DFT results

* Sr2La2NiW2O12 [R-3m]: TASK max. atomic spin moment m<sub>s</sub> 1.673 μB [observed: Sr2La2NiW2O12 (R-3): ordered moment = 1.84 μB (for Ni, 1.7 K, neutron powder diffraction)]
* Ta<sub>4</sub>InGa [#12], +1% biaxial strain in the (001) plane: DFT (PBEsol) atomic volume 17.8 Å³ per atom
* KRuO<sub>3</sub> [#14], +1% biaxial strain in the (001) plane: HSE06 hybrid DFT unit-cell parameter a 7.339 Å, length of lattice vector b 5.502 Å, c-axis length 11.59 Å, volumetric mass density 3.053 g/cc, mean nearest-neighbour (NN) spacing 1.956 Å, smallest first-neighbour distance of oxygen 1.712 Å
* HfWCSi [#160], at 5 GPa: DFT (PBEsol) mean Fermi velocity ⟨v<sub>F</sub>⟩ 3.900 10⁵ m/s
* ZrSiTe, two-dimensional structure, +2% uniaxial strain along a shortest lattice vector: DFT (PBEsol) (remark: without LO-TO splitting) ω<sub>max</sub>(Γ) 336 cm⁻¹
* CaSc<sub>2</sub>TiP<sub>4</sub> [#10]: PBEsol+DMFT calculated bandgap energy 0.00 eV
* MgCdTe<sub>2</sub> [#164]: r²SCAN-L density of states within about 0.4 eV of the Fermi energy 0.149 states/eV per atom
* LaAu<sub>4</sub>In<sub>2</sub> [#139]: PET-MAD-S 1.6 (machine-learned potential) K<sub>0</sub> 90 GPa